First-principles data

compound & symmetry & case & functional & remark & theoretical bandgap [eV] & expt. \\
\hline
In$_2$Te & Fmmm & - & HSE06 hybrid DFT & - & 0.00 & - \\
AlZnAsS & R3m & - & DD-r²SCANH with spin-orbit coupling & - & 2.54 & - \\
BiInBa & P3m1 & - & HSE06 with spin-orbit coupling & - & 0.28 & - \\
Ga$_5$Bi$_3$O$_{12}$ & Ia$\bar{3}$d & - & HSE06 hybrid DFT & - & 4.39 & - \\
Mg5Au2 & Ibam & - & r2SCAN meta-GGA & - & 0.00 & - \\
parascandolaite (MgKF$_3$) & - & - & r²SCAN+rVV10 & - & 8.33 & - \\
YKP$_2$O$_7$ & Cmcm & - & HSE06 hybrid DFT & - & 7.11 & - \\
ordered Sc$_{0.5}$Ga$_{0.5}$N & Pna2$_1$ & start: r²SCAN & GW (G0W0 from r²SCAN) & - & 4.56 & - \\
Ca$_3$BN$_3$ & P4/mmm & - & HSE06 hybrid DFT & - & 1.42 & - \\
MgCu$_2$SiSe$_3$S & Pmn2$_1$ & - & r2SCAN meta-GGA & - & 1.62 & - \\
BeGa2O4 & P21/m & - & HSE06 hybrid DFT & - & 4.68 & - \\
Sn$_2$Er$_2$O$_7$ & Fd$\bar{3}$m & - & HSE06 hybrid DFT & 4f levels left out & 4.57 & - \\
KDyO₂ & #166 & - & GW (G0W0 from r²SCAN) & 4f levels left out & 6.37 & - \\
NH$_4$BAsO$_4$F & Cc & - & HSE06 hybrid DFT & - & 6.85 & - \\
β-tungsten oxide (W$_{10}$O$_{29}$) & - & - & HSE06 hybrid DFT & - & 0.00 & - \\
NbCu$_2$NaS$_4$ & Ama2 & - & HSE06 hybrid DFT & - & 2.58 & - \\
CsLaCdTe3 & Cmcm & - & G0W0 with spin-orbit coupling & - & 2.63 & - \\
BiSnPt$_2$Ba & P4/nmm & - & r2SCAN meta-GGA & - & 0.00 & - \\
ordered Mg$_{0.5}$Cd$_{0.5}$Se & Pmn2$_1$ & - & r²SCAN+rVV10 & - & 1.93 & - \\
ordered Ba$_{1.5}$Ca$_{0.5}$PBr & Cm & - & HSE06 hybrid DFT & - & 2.03 & - \\
Mg$_2$Sc$_2$Y & Cmcm & - & r2SCAN meta-GGA & - & 0.00 & - \\
SrGeSe2 & P21/c & - & HSE06 hybrid DFT & - & 2.02 & - \\
ordered Ba$_{0.5}$Ca$_{0.5}$I$_2$ & P2/c & - & HSE06 hybrid DFT & - & 4.76 & - \\
GaInHgSe$_4$ & I$\bar{4}$ & - & HSE06 hybrid DFT & - & 1.66 & - \\
Rb$_2$PtC$_4$N$_4$ & P2$_1$/c & - & HSE06 hybrid DFT & - & 4.69 & - \\
Ba2ErBiO6 & C2/m & - & HSE06 hybrid DFT & 4f levels left out & 3.83 & - \\
LTO NiLa$_2$O$_4$ & - & - & r2SCAN meta-GGA & - & 1.76 & optical gap 4.0 eV (for charge-transfer excitations, at an unstated temperature) \\
Mn$_3$P$_2$O$_8$ & P2$_1$/c & - & r²SCAN+rVV10 & - & 2.86 & - \\
RbZnAs & P-6m2 & - & an optimally tuned hybrid with spin-orbit coupling & - & 1.15 & - \\
RuZn$_{15}$O$_{16}$ & P1 & - & HSE06 hybrid DFT & - & 1.07 & - \\
Cu2GaAlSe2S2 & C2 & - & r2SCAN meta-GGA & - & 1.33 & - \\
BiAgKCl$_5$ & C2/c & - & HSEsol & - & 3.50 & - \\